Simulation summary

compound  space group  case  experimental value  theory  remark  result
Zn$_6$S$_5$Se  P-4m2  +4.5% [110] uniaxial strain  -  PET-OMat-S (machine-learned potential)  -  energy relative to the unstrained structure 7.806 meV per atom; applied uniaxial stress (σ > 0 for tension) 2.733 GPa
TaV$_2$N$_3$  P-3m1  -  -  PBEsol  -  theoretical density 9.781 g/cm^3; average distance from each atom to its closest neighbor 2.077 Å; lattice parameter along the a axis 2.965 Å; lattice constant c 7.244 Å; mean distance between the vanadium site and the 6 closest atoms 2.063 Å
In3SbBi2  Pmm2  -  -  PBE+D3  -  volume per atom 30.5 Å^3/atom
Sn$_3$S$_5$Se  P3m1  -  -  r²SCAN+D3(BJ)  -  conduction-band effective mass 0.38 mₑ
La2YLuO6  Cm  -  -  PBE  -  lattice parameter along the a axis 13.61 Å; cell length b 3.824 Å; lattice constant c 6.504 Å; theoretical density 7.064 g/cm^3; average distance from each atom to its closest neighbor 2.293 Å; ∠(a, c) of the conventional cell 117.7 degrees
KLuS$_2$  R-3m  -  optical gap = 4.03 eV (at room temperature, by photoluminescence excitation, on Eu-doped single-crystalline platelets)  PBE0@PBE  -  calculated electronic band gap 4.13 eV
CoFe  Cmmm  -  CoFe (ordered CsCl type, Pm-3m): saturation moment per atom = 2.5 μB (298 K, atomically ordered, approximate value)  LAK  -  magnetization M 2.34 μB/atom
AgCrZrS4  P2/m  -  -  PBEsol  -  max. atomic spin moment m$_s$ 2.746 Bohr magnetons
NaBiTeSe  P3m1  P3m1 configuration, 67% heteroatomic pairs  -  HSE06@PBE  -  calculated electronic band gap 1.41 eV
calcite-type GaBO$_3$  -  -  -  AM05  -  calculated E$_g$^dir 3.936 eV
Al$_3$PAs$_2$  P3m1  biaxially strained by +1% in the (0001) plane  -  PBEsol  -  calculated E$_g$^dir 1.986 eV
omega-phase Ti  -  -  a = 4.614, c = 2.832 Å (omega, polycrystal, metastable phase retained after 11 GPa shock, high purity, neutron diffraction); Ti (P63/mmc): density = 4.55 g/cm³ (printed as specific gravity)  PBE  -  theoretical density 4.634 g/cm^3; average distance from each atom to its closest neighbor 2.707 Å; lattice parameter along the a axis 4.581 Å; lattice constant c 2.832 Å; closest interatomic contact involving titanium 2.645 Å
Cu$_2$CdGeSe$_4$  I-42m  -  -  SevenNet-l3i5+D3(BJ) (machine-learned potential)  -  volume per atom 22.9 Å^3/atom
Ba$_2$TiSnO$_6$  Fm-3m  -  -  MACE-MPA-0 (machine-learned potential)  -  bulk elastic modulus 144 GPa
SnGe$_2$Se$_3$  P4/mmm  -  -  LDA  -  ΔH$_f$ -0.32 eV/atom
hcp Ru  -  +1.12% [0001]/[1-100] shear strain  -  GFN1-xTB (tight binding)  -  wavenumber of the lowest-lying optical phonon at the Brillouin zone centre (negative if imaginary) 157.7 cm^-1
CdCrMnO$_4$  C2/c  -  -  AM05  -  max. atomic spin moment m$_s$ 3.555 Bohr magnetons
InGaAlSb3  P3m1  -  -  PET-OMat-S (machine-learned potential)  -  ΔH$_f$ -0.12 eV/atom
AlB2N3  Cmcm  -  -  HSE06@PBE  -  calculated E$_g$^dir 4.825 eV
HgZnSSe  P3m1  -4.5% biaxial strain in the (0001) plane  -  PBE  -  energy relative to the unstrained structure 29.74 meV per atom; mean in-plane stress (negative in compression) -4.310 GPa
Nb$_6$CN$_2$  P-31m  P-31m configuration, 67% heteroatomic pairs  -  LDA  doubtful: it includes the strain energy of another functional's geometry  relative energy vs. P312 ordering 15.27 meV per atom
SnI$_4$  P-43m  -  SnI4 (Pa-3): optical gap = 2.6 eV (film, UV-vis absorption)  GW (G0W0@LDA)  -  calculated E$_g$^dir 2.244 eV
Hg$_2$SSe  P3m1  -  -  Stillinger-Weber (force field)  -  volume per atom 26.6 Å^3/atom
Ge$_2$ZrSnO$_6$  Fm-3m  -  -  LDA  -  wavenumber of the lowest-lying optical phonon at the Brillouin zone centre (negative if imaginary) -270.7 cm^-1